Simulation summary

## KAl2NbO6 in C2/c
HSE06 results
calculated largest gap near EF: 5.736 eV
calculated energy gap between occupied and unoccupied states: 5.736 eV

## hexagonal CrSi2, Ru substituting for Si, 1 out of 18
HSE06 results
calculated largest gap near EF: 0.328 eV
calculated energy gap between occupied and unoccupied states: 0.000 eV
experimental value: undoped CrSi2 (P6222): band gap = 0.3 eV (approximate value)

## ZrO2 in P42/nmc
vdW-DF3-opt2 results
calculated largest gap near EF: 4.034 eV
calculated energy gap between occupied and unoccupied states: 4.034 eV
experimental value: band gap = 5.8 eV (tetragonal)

## Ga2Al3P4As in Imm2, neutral As antisite on the Al site (site 2 of 3), calculated in a cell of 30 atoms
r2SCAN0 results
remark: doubtful
calculated largest gap near EF: 1.417 eV
calculated energy gap between occupied and unoccupied states: 1.417 eV

## Al7P6Sb in R3, neutral P antisite on the Sb site, calculated in a cell of 56 atoms
HSE06 results
calculated largest gap near EF: 2.132 eV
calculated energy gap between occupied and unoccupied states: 2.132 eV

## SrWO4 in C2/c, Au substituting for W, 1 in 4
DD-RSH-CAM results
remark: doubtful
calculated largest gap near EF: 3.440 eV

## H2PbAlO2F3 in P-1
DSH results
calculated largest gap near EF: 7.788 eV
calculated energy gap between occupied and unoccupied states: 7.788 eV

## wurtzite-stannite Cu2ZnGeS4, W substituting for Ge, 1 out of 4
HSE12s results
calculated largest gap near EF: 1.559 eV
calculated energy gap between occupied and unoccupied states: 1.559 eV
total spin moment ms of the cell: 2 μ_B
largest single-site spin moment (m_max): 1.200 μ_B
experimental value: undoped Cu2ZnGeS4 (orthorhombic, Pmn21): band gap = 2.0 eV

## YInO3 in P63cm, P substituting for O (site 3 of 4), 1 in 18
HSE06 results
calculated largest gap near EF: 1.240 eV
calculated energy gap between occupied and unoccupied states: 1.240 eV
total spin moment ms of the cell: 1 μ_B
largest single-site spin moment (m_max): 0.440 μ_B
experimental value: undoped YInO3 (P63cm): band gap = 3.8 eV (powder, diffuse reflectance edge)

## Pb8SSe6Te in Cmmm, Cl substituting for Se (site 2 of 2), 1 in 12
HSE06 results
calculated largest gap near EF: 0.755 eV
calculated energy gap between occupied and unoccupied states: 0.000 eV

## MgZn5S4Se2 in Cm, In substituting for Zn (site 4 of 5), 1 out of 10
TASK results
calculated largest gap near EF: 2.398 eV
calculated energy gap between occupied and unoccupied states: 0.000 eV

## ScGa2AlN4 in Cmmm, neutral Al vacancy, calculated in a cell of 32 atoms
BLYP results
calculated largest gap near EF: 0.279 eV
calculated energy gap between occupied and unoccupied states: 0.000 eV

## In3GaTe2Se2 in P3m1, Bi substituting for Se (site 4 of 4), 1 in 12
revPBE0 results
remark: doubtful: the k-mesh, or the interpolation on it, may be too coarse
calculated largest gap near EF: 0.289 eV
calculated energy gap between occupied and unoccupied states: 0.289 eV
total spin moment ms of the cell: 1 μ_B
largest single-site spin moment (m_max): 0.211 μ_B

## Ti5Pt5Ge2Si3 in Imm2, Hf substituting for Ti (site 1 of 3), 20% Hf-doped
HSE06 results
calculated largest gap near EF: 1.701 eV
calculated energy gap between occupied and unoccupied states: 1.701 eV

## Ba2LaRuO6 in P-1, Br substituting for O (site 3 of 3), 1 in 18
B1WC results
remark: not the ground state; doubtful
calculated largest gap near EF: 0.926 eV
calculated energy gap between occupied and unoccupied states: 0.926 eV

## BaCaSn2O6 in Pmn21, neutral Ca antisite on the Ba site, calculated in a cell of 40 atoms
GW (G0W0 from HSE06) results
calculated largest gap near EF: 3.947 eV
calculated energy gap between occupied and unoccupied states: 3.947 eV

## Tl2Hg3Se4 in C2/c, In substituting for Tl, 1 out of 8
EV93 results
calculated largest gap near EF: 1.345 eV
calculated energy gap between occupied and unoccupied states: 1.345 eV
experimental value: undoped Tl2Hg3Se4 (C2/c): optical gap = 1.57 eV (at an unstated temperature)

## InAl3N4 in Pm
HSE06 results
calculated largest gap near EF: 3.458 eV
calculated energy gap between occupied and unoccupied states: 3.458 eV

## chalcopyrite ZnSnAs2, Ta substituting for Sn, 1 out of 8
SCAN+rVV10 results
calculated largest gap near EF: 0.302 eV
calculated energy gap between occupied and unoccupied states: 0.000 eV
experimental value: undoped ZnSnAs2 (chalcopyrite, I-42d): band gap = 0.73 eV (300 K)

## Cs2PdF4 in P4/mmm, Ba substituting for Cs, 1 out of 8
r2SCAN results
remark: doubtful
calculated largest gap near EF: 1.613 eV

## LiGeBiTe3 in P3m1, Pb substituting for Bi, 1 out of 4
PBEsol results
calculated largest gap near EF: 0.806 eV
calculated energy gap between occupied and unoccupied states: 0.000 eV

## Gd2Nb2PO7 in P1, far pair
HISS results
calculated largest gap near EF: 2.592 eV
calculated energy gap between occupied and unoccupied states: 2.592 eV
total spin moment ms of the cell: 28 μ_B
largest single-site spin moment (m_max): 6.941 μ_B

## MgSiO3 ilmenite, Ge substituting for Mg, 1 out of 8
DSH results
calculated largest gap near EF: 6.697 eV
calculated energy gap between occupied and unoccupied states: 6.697 eV
experimental value: undoped MgSiO3 (enstatite, Pbca): band gap = 8.8 eV (300 K, normal-incidence specular reflectance)

## KSr2InBr6 in R3
HSE06 results
calculated largest gap near EF: 4.297 eV
calculated energy gap between occupied and unoccupied states: 4.297 eV

## InGa2AlO6 in R-3
TM results
calculated largest gap near EF: 2.770 eV
calculated energy gap between occupied and unoccupied states: 2.770 eV

## Tl2TeS3 in Pnma, Cd substituting for Tl, 1 out of 8
HSE06 results
calculated largest gap near EF: 0.421 eV
calculated energy gap between occupied and unoccupied states: 0.000 eV
experimental value: undoped Tl2TeS3 (Pnma): smallest direct gap = 1.61 eV (UV/Vis/NIR absorption)

## Mg2ScTaO6 in R3, neutral Sc vacancy, calculated in a cell of 40 atoms
PBEsol results
calculated largest gap near EF: 3.675 eV
calculated energy gap between occupied and unoccupied states: 0.266 eV

## PbCd5S6 in Pm
HSE06 results
calculated largest gap near EF: 2.143 eV
calculated energy gap between occupied and unoccupied states: 2.143 eV

## YCo3O6 in C2/m
r2SCAN results
calculated largest gap near EF: 1.873 eV
calculated energy gap between occupied and unoccupied states: 1.873 eV

## Y2TaNbO8 in Cm, V substituting for Ta, 1 in 4
DSH results
calculated largest gap near EF: 6.046 eV
calculated energy gap between occupied and unoccupied states: 6.046 eV

## Li2InGaS4 in I-4
HSE06 results
calculated largest gap near EF: 3.679 eV
calculated energy gap between occupied and unoccupied states: 3.679 eV

## Ga2Al4N3P3 in Cm, neutral Ga vacancy (3-fold site), calculated in a cell of 24 atoms
DD-RSH-CAM results
remark: doubtful
calculated largest gap near EF: 0.644 eV
total spin moment ms of the cell: 1 μ_B